DFT results

YCo3Ga2 (P6/mmm); r2SCAN; volume: 14.8 Å³ per atom; vs measured: volume 15.18 Å³/atom (diffraction)
ScNiAs (R3m), spin-paired calculation; r2SCAN; volume: 15.9 Å³ per atom
Li2CdSiSe2S2 (Pmn21); r2SCAN; magnetic moment: 0.00 μB per atom
CmBO3 (P-1); r2SCAN; density: 8.06 g/cm³; energy above competing phases: 19 meV/atom; cohesive energy: 6.87 eV/atom